{"compound": "CF2O3S2", "space_group": "P3121, No. 152", "method": "HSE06+D3(BJ)", "computed band-gap energy [eV]": 4.1}
{"compound": "In2Cu3SnSb3", "space_group": "Cm", "system": "-3% uniaxial strain along [010]", "method": "PET-MAD-S 1.6 (machine-learned potential)", "V/N [A^3/atom]": 22}
{"compound": "ZrHgS2", "space_group": "R-3m, No. 166", "method": "RPA@r2SCAN", "enthalpy of formation [eV per atom]": -1.3}
{"compound": "Nb6PdGa", "space_group": "Pm-3, No. 200", "method": "MS-B86bl", "electronic DOS in a window of about ±0.2 eV centered on the Fermi energy [states/eV per atom]": 1.478}
{"compound": "vanadium(IV) oxide", "space_group": "Fm-3m, No. 225", "method": "DFT-r2SCAN", "V/N [A^3/atom]": 9, "expt.": "VO2 (P21/c): volume 9.79 Å³/atom (diffraction)"}
{"compound": "ZnGaAlS4", "space_group": "I-4, No. 82", "system": "+1.2% (001) biaxial strain", "method": "PBEsol+D3(BJ)", "directionally averaged hole effective mass (harmonic mean) [m₀]": 0.581}
{"compound": "orthorhombic silicon(IV) sulfide", "method": "r2SCAN+D4", "photon energy at which the absorption coefficient reaches 10 μm⁻¹ [eV]": 4.656, "power reflection coefficient at 589 nm [%]": 13.03, "refractive index at 589 nm": 2.130, "imaginary refractive index (589 nm)": 0.000, "refractive index at 193 nm": 2.470, "imaginary refractive index (193 nm)": 1.213}
{"compound": "MgHf2Pt4Zn", "space_group": "R-3m, No. 166", "method": "MACE-MPA-0 (machine-learned potential)", "softest optical mode frequency at q = 0 (negative if unstable) [cm-1]": 15.41}
{"compound": "CdH12TeO9", "space_group": "R3, No. 146", "system": "pressurized to 3 GPa", "method": "DFT-PBEsol", "conduction-band effective mass [m₀]": 1.77}
{"compound": "NbRuCu4", "space_group": "F-43m, No. 216", "method": "BLYP", "V/N [A^3/atom]": 14}
{"compound": "Re2CrMn3", "space_group": "R-3m, No. 166", "method": "PET-OMat-S (machine-learned potential)", "remark": "without LO-TO splitting", "highest phonon wavenumber at q = 0 (without LO–TO splitting) [cm-1]": 341}
{"compound": "MgSc2Fe", "space_group": "P4/mmm, No. 123", "system": "+2% equibiaxial strain in (001), other strain components zero", "method": "TM", "electronic DOS in a window of about ±0.2 eV centered on the Fermi energy [states/eV per atom]": 0.419, "E(ε) − E(0) [meV/atom]": 8.225, "average of the two in-plane principal stresses (tension taken as positive) [GPa]": 3.748}
{"compound": "KHfS2", "space_group": "R-3m, No. 166", "method": "DFT-r2SCAN", "computed band-gap energy [eV]": 0.0}
{"compound": "Co2Pd2Cu3", "space_group": "Imm2", "system": "-1% uniaxial strain along [100]", "method": "DFT-r2SCAN", "magnetization M [μB/atom]": 0.6}
{"compound": "VMnFeMg", "space_group": "P-43m", "method": "r2SCAN+rVV10", "remark": "doubtful", "V/N [A^3/atom]": 15}
{"compound": "CuSbN2", "space_group": "I-42d, No. 122", "method": "DFT-r2SCAN", "crystallographic density D_x [g/cm^3]": 6.642, "mean nearest-neighbour distance [Å]": 2.043, "lattice parameter a [Å]": 4.749, "c [Å]": 9.458, "average nearest-neighbor distance at the 4-coordinate Sb site [Å]": 2.033}